Computed values

| Compound | Symmetry | Case | lab value | Method | Remark | Result |
|---|---|---|---|---|---|---|
| BaSrAl4 | F-43m | - | - | MS-PBEl | - | calculated band gap 0.00 eV |
| BaCuZnGa | R3m | - | - | SevenNet-0 (machine-learned potential) | - | lowest optical phonon at the zone centre (negative if imaginary) 56.60 cm⁻¹ |
| TaIrCoAl | R3m | - | - | HSE06 hybrid DFT | - | energy of formation -0.91 eV/atom |
| HgSnZn2Te4 | C2/m | - | - | DFT (PBEsol) | - | lowest optical phonon at the zone centre (negative if imaginary) 35.72 cm⁻¹ |
| LaRu₂Zn₂C | P4/mmm | - | - | PET-OMAD-S (machine-learned potential) | - | bulk modulus 153 GPa |
| Rb₃K₂AgBiSb | R3m | - | - | r2SCAN+SOC | - | volume 40.3 Å³/atom |
| BaSrHf₃Se₈ | Cm | in the unit cell of BaSrHf₃S₈ | - | DFT (PBEsol) | without LO-TO splitting | top optical phonon 242 cm-1 |
| Ba2CrSbO6 | Fm-3m | +1.5% biaxial strain in the (111) plane | - | TASK | doubtful: the k-points may have missed a band edge, or a crossing of bands | calculated band gap 0.72 eV |
| Y₃ScC₂Te₂ | P3m1 | - | - | PET-OMat-S (machine-learned potential) | - | elastic constant C44 64.88 GPa; Poisson's ratio (Hill average) 0.227; longitudinal speed of sound in a polycrystal 5.393 km/s; transverse speed of sound in a polycrystal 3.204 km/s; elastic Debye temperature 380.7 K |
| SrMg₄S₅ | C2/m | - | - | DFT (PBEsol) | - | static permittivity 17.5 |
| Nb₄CuIn | I422 | - | - | DFT (PBEsol) | - | elastic constant C33 265.9 GPa; elastic constant C44 83.89 GPa; Poisson's ratio (Hill average) 0.318; longitudinal speed of sound in a polycrystal 5.511 km/s; transverse speed of sound in a polycrystal 2.847 km/s; elastic Debye temperature 366.1 K |
| InGa₂BSb₃P | Cm | - | - | r2SCAN meta-GGA | without LO-TO splitting | top optical phonon 563 cm-1 |
| V₂SnWS₈ | Pmm2 | - | - | rVV10 | - | energy of formation -0.67 eV/atom |
| Mg₆Ga₃Si₂Ge | C2 | (001) plane strained biaxially by -0.8% | - | BEEF-vdW | - | density of states within about 0.4 eV of the Fermi level 0.221 states/eV per atom; energy relative to the unstrained cell 1.009 meV/atom; mean in-plane stress, positive in tension -1.054 GPa |
| Ti3TaO7 | C2221 | - | - | SevenNet-l3i5 (machine-learned potential) | without LO-TO splitting | top optical phonon 616 cm-1 |
| Ga2InAs3 | P3m1 | - | - | DFT (PBEsol) | - | volume 24.5 Å³/atom |
| PbTiSe₃ | P-1 | - | - | PET-MAD-S 1.6 (machine-learned potential) | - | energy of formation -0.96 eV/atom |
| Pt₅Al | P-62m | in the unit cell of Pt₅In | - | DFT (PBEsol) | without LO-TO splitting | top optical phonon 181 cm-1 |
| ScNaTe₂ | R3m | in the unit cell of ScAgTe₂ | unstrained ScNaTe2 (R-3m): band gap 1.2 eV (powder, optical absorption) | HSE06 hybrid DFT | - | calculated band gap 1.80 eV |
| Ga₅PAsSb₃ | Imm2 | - | - | r2SCAN meta-GGA | - | lowest optical phonon at the zone centre (negative if imaginary) 49.66 cm⁻¹; mean lattice thermal conductivity at 300 K 17.56 W/(m K); mean lattice thermal conductivity at 300 K with a single isotope of each element 17.89 W/(m K) |
| MgCuP | P6₃mc | - | - | SevenNet-l3i5 (machine-learned potential) | - | energy of formation -0.40 eV/atom |
| ordered LaHg₀.₇₅Zn₀.₂₅ | P4/mmm | 8 GPa | - | HSE06 hybrid DFT | - | lowest optical phonon at the zone centre (negative if imaginary) 43.48 cm⁻¹ |
| KC₂S₂ | I4/mmm | - | - | DFT (PBEsol) | - | hole mass (harmonic mean over directions) 1.020 m_e; shear modulus (Hill average) 5.74 GPa; Young's modulus (Hill average) 14.55 GPa; Poisson's ratio (Hill average) 0.267; longitudinal speed of sound in a polycrystal 3.206 km/s |
| RuCoNiAl₃ | P4mm | (001) plane strained biaxially by -1% | - | HSE12 | - | volume 11.9 Å³/atom |